Calculated properties

[PBEsol] Hf2ZrSe3Te3 (space group #8), freestanding sheet, 2 monolayers: density of states within about 0.2 eV of the Fermi level = 0.204 states/eV per atom
[rSCAN] 2H-tungsten(IV) telluride, freestanding sheet, 3 monolayers: calculated band gap = 1.03 eV; vs observed: WTe2 (1T' monolayer, Pmn21): band gap 0.06 eV (monolayer, film, doped, ARPES)
[PBEsol] manganese monoantimonide, (11-20) slab, ~8 Å thick: work function = 4.35 eV
[RPBE+D3] diantimony triselenide (space group #62), freestanding sheet, 2 monolayers: mean electron effective mass = 0.20 m_e
[PET-MAD-S 1.6 (machine-learned potential)] TaNbCN (space group #156), neutral C-on-N antisite, 36-site supercell, all Δμ = 0 relative to the elemental phases: formation energy = 2.31 eV
[r2SCAN] TaNbAl6 (space group #65), neutral Ta-on-Al antisite (site 2 of 3), 32-atom simulation cell: density of states within about 0.4 eV of the Fermi level = 0.235 states/eV per atom
[PBE+D3(BJ)] Ga2TeSe (space group P-3m1), sheet, 3 layers (remark: doubtful): ionization energy = 4.88 eV
[PBEsol] TiPdGe (space group P-62m), (10-10) surface, 18.9 Å film: density of states within about 0.2 eV of the Fermi level = 0.513 states/eV per atom
[PBEsol] Li3Ga2 (space group #166), Cu substituting for Ga, 1 out of 14: lattice constant a = 4.340 Å, lattice constant c = 13.70 Å, mean distance from the doped site to its 14 nearest neighbours = 2.825 Å, change in volume per atom = -0.648 %
[rev-vdW-DF2] CuNbO3 (space group #12), (100)-oriented surface, slab thickness = 10.2 Å: ionization energy = 5.77 eV
[rVV10] SnCdSSe (space group #160), freestanding sheet, 3 monolayers (remark: doubtful): ionization energy = 5.04 eV
[Tersoff (force field)] Si9C (space group R3m): lowest optical phonon at the zone centre (negative if imaginary) = 92.84 cm⁻¹